Co1 Si1 (F-43m, cubic) by SevenNet-0 (machine-learned potential) => enthalpy of formation 0.3 eV atom⁻¹; vs measured: Co1 Si1 (FeSi type, P213): formation enthalpy -24 kcal/mol
rock-salt ZrN by GGA-PBEsol => density of states within about 0.2 eV of the Fermi energy 0.314 states/eV per atom, average band velocity magnitude at E_F 10.73 10⁵ m/s, modulus of rigidity (Hill average) 166.7 GPa, Hill Young's modulus E_H 415.1 GPa, elastic stiffness coefficient c11 595.3 GPa, elastic stiffness coefficient c12 109.2 GPa; vs measured: shear modulus 157 GPa (cubic rocksalt), Young's modulus 510 GPa (fcc), C11 471 GPa (295 K, neutron scattering), C12 88 GPa (rock salt)
Al1 B1 In2 N4 (Cm, monoclinic) by PET-MAD-S 1.6 (machine-learned potential) => enthalpy of formation -0.4 eV atom⁻¹
Cd1 S1 (F-43m, cubic), in the CdSe lattice by GW (G0W0@PBE) => calculated energy gap 1.5 eV; vs measured: unstrained Cd1 S1 (zincblende, F-43m): band gap 2.4 eV (300 K, direct)
Zn4Sb2S (P4/mmm) by GGA-PBE => density of states within about 0.2 eV of the Fermi energy 0.356 states/eV per atom
half-Heusler NbFeSb by GGA-PBE => lowest optical phonon frequency at Γ (imaginary shown as negative) 202.0 cm^-1
Ta5NbC6 (Pmmm), +1.5% biaxial strain in the (001) plane, other dimensions held by GGA-PBEsol => density of states within about 0.4 eV of the Fermi energy 0.325 states/eV per atom, strain energy E_s 11.85 meV per atom, mean in-plane stress σ_∥ (positive = tensile) 11.55 GPa
tetragonal Ta5Si3 by GGA-PBEsol => density of states within about 0.4 eV of the Fermi energy 0.374 states/eV per atom
O10 Sb1 Ta2 V1 (Pm, monoclinic) by GGA-PBEsol => calculated direct band gap 1.291 eV
HgZn4S5 (R3m) by Stillinger-Weber (force field) => modulus of rigidity (Hill average) 23.88 GPa, Hill Young's modulus E_H 65.17 GPa, Poisson's ratio (Voigt–Reuss–Hill average) 0.364, longitudinal wave velocity of the polycrystalline aggregate 4.744 km s⁻¹, transverse elastic wave velocity in the polycrystal 2.192 km s⁻¹, elastic Debye temperature θ_D 267.4 K
B5 N6 Sb1 (Amm2, orthorhombic), in the AlB5N6 lattice by PBE+D3(BJ) => density of states within about 0.4 eV of the Fermi energy 0.268 states/eV per atom
Ge1 Si9 W5 (Fmm2, orthorhombic), uniaxial strain ε = -1.6% along [010] by GGA-PBE => longest W bond length in the first coordination shell 2.679 Å, average lateral strain 0.228 %
Nb1 W1 (Cmmm, orthorhombic), in the TaNb lattice by GGA-PBEsol => calculated energy gap 0.0 eV
Ag1 Cl1 In1 P1 (P3m1, trigonal), biaxially strained by +4.5% in the (10-10) plane, cell otherwise fixed by revPBE => lowest optical phonon frequency at Γ (imaginary shown as negative) 23.08 cm^-1
KLaTi2O6 (P4/mmm), on the lattice of KLaHf2O6 by GGA-PBE => calculated energy gap 1.5 eV
Hf1 O4 Zr1 (Pmmn, orthorhombic) by DFT-LDA => cell parameter a 3.545 Å, lattice parameter b 3.545 Å, unit-cell parameter c 10.19 Å, ρ_calc 8.657 g/cm³, ⟨d_NN⟩ 2.063 Å, minimum first-shell distance around Zr 2.069 Å
Bi1 Cs1 (P2_1/c, monoclinic) by PET-MAD-S 1.6 (machine-learned potential) => average volume per atom 50 Å³ per atom
SrTi2Cr2O9 (Pmmn) by PBE+U => cell parameter a 3.893 Å, lattice parameter b 14.32 Å, unit-cell parameter c 6.268 Å
Pt1 Si1 Ti1 (F-43m, cubic) by GGA-PBE => average volume per atom 17 Å³ per atom
Ni2 Ru1 Si8 V1 (P4/mmm, tetragonal) by BLYP => magnetic moment 0.1 μ_B/atom
I2 Na1 Tl1 (P4/mmm, tetragonal), in the TlInI2 lattice by DFT-LDA => lowest optical phonon frequency at Γ (imaginary shown as negative) 20.93 cm^-1
Pd1 Se2 (Pa-3, cubic), uniaxial strain ε = -1.6% along [110] by GGA-PBEsol => ρ_calc 7.568 g/cm³, ⟨d_NN⟩ 2.489 Å, minimum first-shell distance around Pd 2.548 Å, longest Pd bond length in the first coordination shell 2.585 Å, average lateral strain 0.624 %; vs measured: unstrained Pd1 Se2 (distorted pyrite-type orthorhombic, Pbca): density 6.77 g/cm³
Mg1 Te2 Zn1 (P-4m2, tetragonal) by PBE+D3 => average volume per atom 31 Å³ per atom
B1 Ga1 N1 P1 (P3m1, trigonal), in the InBNP lattice by PET-OMat-S (machine-learned potential) => bulk elastic modulus 47 GPa